Simulation summary

AgGaP2S6 (space group C2) by optB86b-vdW => volume 21 Å³/atom
Ca2 I1 P1 (space group No. 166) by r2SCAN meta-GGA => volume 30 Å³/atom [observed: volume = 29.75 Å³/atom (diffraction)]
NbSnSb (space group Fmmm) by r2SCAN+rVV10 => volume 22 Å³/atom
DyRuSi (space group Pnma) by r2SCAN meta-GGA => volume 18 Å³/atom
Ba1 Bi1 Cl1 O2 (space group No. 63) by r2SCAN meta-GGA => volume 22 Å³/atom
F16 Mg1 Ni1 Sb2 (space group No. 2) by r2SCAN+rVV10 => volume 13 Å³/atom
B1 Pb1 Rh3 (space group No. 221) by r2SCAN meta-GGA => volume 14 Å³/atom
Cl18 Dy5 Na3 (space group No. 143) by r2SCAN+rVV10 => volume 22 Å³/atom
Li3AgTe2 (space group Ibam) by r2SCAN meta-GGA => volume 23 Å³/atom
B4 Co4 Hf1 Mg2 (space group No. 139) by r2SCAN meta-GGA => volume 11 Å³/atom
B1 In2 Pt6 Sn2 (space group No. 166) by r2SCAN meta-GGA => volume 18 Å³/atom
Hf2 In1 O8 Sb1 (space group No. 12) by r2SCAN meta-GGA => volume 12 Å³/atom